When C14 LaOs2 is calculated with PBE, the length of lattice vector a is 5.379 Å and the c is 9.281 Å. In experiments on it, a = 5.419, c = 9.083 Å (MgZn2 type (C14)).
We ran PBE0 on tetragonal spinel LiZnNbO4 and found that its length of lattice vector a is 6.076 Å and its c is 8.380 Å. In experiments on it, a = 6.079, c = 8.401 Å (spinel-type, tetragonal, powder).
When cyanospinel K2Hg(CN)4 is calculated with HSE06+D3, the elastic stiffness constant C33 is 23.5 GPa, the elastic stiffness constant C44 is 1.8 GPa and the elastic stiffness constant C66 is 1.8 GPa.
When pyrite-type OsSe2 is calculated with PBEsol, the volume is 17.4 Å3/atom. In experiments on OsSe2 (Pa-3), the volume is 17.52 Å³/atom (diffraction).
We ran rVV10 on rock-salt TiN (Fm-3m) and found that its orientation-averaged shear modulus G is 180 GPa, its E (polycrystalline average) is 442 GPa, its orientation-averaged Poisson's ratio is 0.228, its elastic stiffness constant C11 is 561 GPa, its elastic stiffness constant C12 is 126 GPa and its elastic stiffness constant C13 is 126 GPa. In the lab, it shows a shear modulus of 210 GPa (polycrystal, 298 K), a Young's modulus of 440 GPa, a Poisson's ratio of 0.19 (cubic), a C11 of 631 GPa (cubic) and a C12 of 165 GPa (cubic).
We ran LDA on cubic CdTe (remark: of the electrons alone, at long wavelengths) and found that its refractive index (RI) is 3.05 and its n_max − n_min is 0.000. Measurements on it find a refractive index of 2.75 (zincblende, at 1400 nm, 300 K).
We ran PBEsol on hexagonal perovskite Ba5Ta4O15 and found that its ΔEf is -3.12 eV atom⁻¹.
When β-Ga2O3 (#12) is calculated with revPBE+D3, the high-frequency relative permittivity is 4.15. Experiment gives it an electronic permittivity of 3.53 (β).
We ran HSE06 on PbVO2(SeO3)F (#61) and found that its length of lattice vector a is 8.230 Å, its lattice constant b is 13.148 Å and its c is 9.935 Å. In experiments on it, a = 8.147, b = 13.026, c = 9.812 Å (293 K, diffraction, on the paper's own axes).
When cubic La2O3 (Ia-3) is calculated with LAK, the calculated minimum direct energy gap is 3.95 eV. As measured, La2O3 (C-form, Ia-3) has an optical gap of 5.6 eV (film, onset of strong absorption, UV absorption edge).
We ran B3LYP on URu2Si2 (#139) and found that its spin magnetic moment μS on the uranium atom is 2.44 μ_B. Experimentally, URu2Si2 (I4/mmm) has an ordered moment of 0.03 μB (for U, low temperature ordered moment).
We ran revTPSS on BeAl2O4 (#62) and found that its elastic stiffness constant C33 is 498 GPa, its elastic stiffness constant C44 is 138 GPa and its elastic stiffness constant C66 is 140 GPa.
We ran revPBE on chalcopyrite AgGaS2 (remark: of the electrons alone, at long wavelengths) and found that its refractive index (RI) is 2.65 and its n_max − n_min is 0.0366. Measurements on it find a refractive index of 2.32 (chalcopyrite) and a size of the birefringence of 0.054 (at 10600 nm).
We ran rev-vdW-DF2 on YNiAl2 (#63) and found that its volume is 17.7 Å3/atom.
We ran r2SCAN+D3 on rock-salt ZrC (#225) and found that its ΔEf is -1.03 eV atom⁻¹. Experimentally, it has a formation enthalpy of -45 kcal/mol, or -0.976 eV/atom (NaCl type).
When Cs2Ba3(P2O7)2 (#19) is calculated with revPBE+D3, the length of lattice vector a is 9.037 Å, the lattice constant b is 9.748 Å and the c is 18.914 Å. Experiment gives it a = 9.017, b = 9.606, c = 18.689 Å (296 K, diffraction, on the paper's own axes).
When pretulite (ScPO4) is calculated with RPBE, the ΔEf is -2.68 eV atom⁻¹.
When rock-salt RbCl (Fm-3m) is calculated with HSE06+D3, the bulk modulus B is 18 GPa. In the lab, it shows a bulk modulus of 15.6 GPa (NaCl structure, 298 K, adiabatic).
When tetragonal LaOCl is calculated with r2SCAN, the volume is 19.6 Å3/atom. When it is measured, the volume is 19.46 Å³/atom (diffraction).
We ran PBEsol on NaLuS2 (#166) and found that its length of lattice vector a is 3.855 Å and its c is 19.768 Å. In experiments on NaLuS2 (R-3m), a = 3.891, c = 19.85 Å (300 K, diffraction).
We ran r2SCAN with spin-orbit coupling, by independent particles and with the shift to HSE06's gap, where absorption reaches 1 per μm on ZnTe (#216) (on the r2SCAN+rVV10 structure) and found that its calculated Eg^opt is 2.12 eV. In experiments on it, the band gap is 2.39 eV (2 K).
When Ti2Ga (#194) is calculated with MS2, the ΔEf is -0.45 eV atom⁻¹. In experiments on it, the formation enthalpy is -117 kJ/mol (powder, 298 K, direct synthesis calorimetry).
We ran PBEsol on scacchite (MnCl2) (#166) and found that its volume is 23.6 Å3/atom.
We ran PBE0 on Li2In2GeS6 (#9) and found that its calculated minimum direct energy gap is 3.87 eV. Experimentally, it has a band gap of 3.45 eV (powder).